La4Rh3 (I-43d): calculated and measured properties

### Lattice constant a
| source | value | notes |
|---|---|---|
| DFT-r2SCAN | 8.986 Å | calculated |
| lab | 8.922 Å | anti-Th3P4 type, 41.5 to 42.5 at% Rh, X-ray diffraction |
| lab | 8.961 Å | diffraction |

### Volume
| source | value | notes |
|---|---|---|
| MACE-MPA-0 (machine-learned potential) | 26.09 Å³/atom | calculated |
| DFT-r2SCAN | 25.94 Å³/atom | calculated |
| r2SCAN+rVV10 | 25.42 Å³/atom | calculated |
| DFT-PBE | 26.17 Å³/atom | calculated |
| lab | 25.70 Å³/atom | diffraction |